Simulation summary

Ni, +1.5% uniaxial strain along [111]
functional: MACE-MPA-0 (machine-learned potential)
volume: 11.0 Å³/atom
observed: unstrained Ni (Fm-3m): volume 10.94 Å³/atom (diffraction)

MnRu2Ga (R-3m), -1.5% biaxial strain in the (10-10) plane
functional: DFT (r2SCAN)
volume: 13.0 Å³/atom

Pb6Cd4Se4TeS5 (Pm)
functional: SevenNet-0 (machine-learned potential)
volume: 27.0 Å³/atom

RbAmO2F2 (R-3m), +0.75% biaxial strain in the (11-20) plane
functional: DFT (PBEsol)
volume: 17.2 Å³/atom

Cu2SnTe3 (Imm2), +0.5% biaxial strain in the (010) plane
functional: SevenNet-l3i5 (machine-learned potential)
volume: 29.5 Å³/atom

Al4B2N2As3P (P1)
functional: hybrid DFT (HSE06)
volume: 14.8 Å³/atom

SrZnSSe (R3m)
functional: MACE-MPA-0 (machine-learned potential)
volume: 23.4 Å³/atom

Ca2Co3P (R-3m)
functional: DFT (PBEsol)
volume: 14.2 Å³/atom

Au2SnSb (Pmc21)
functional: PET-OMat-S (machine-learned potential)
volume: 23.0 Å³/atom

BaCa2MgSi2O8 (P-3m1)
functional: DFT (PBEsol)
volume: 12.3 Å³/atom
observed: BaCa2MgSi2O8 (P-3): volume 12.38 Å³/atom (diffraction)

Bi2GeO5 (Cmc21), -2.4% uniaxial strain along [010]
functional: DFT (PBEsol)
volume: 14.3 Å³/atom
observed: unstrained Bi2GeO5 (Cmc21): volume 14.46 Å³/atom (diffraction)

KRb5Ag2Br4 (C2/m), -0.75% uniaxial strain along [100]
functional: DFT (r2SCAN)
volume: 42.3 Å³/atom